Compound	Space group	System	experiment	Theory	Theoretical E_gap [eV]
iron tetraboride (10-10) surface	P63/mmc	film thickness 7.4 Å	bulk FeB4 (Pnnm): band gap = 0 eV (a metal, no gap)	DFT (PBEsol)	0.00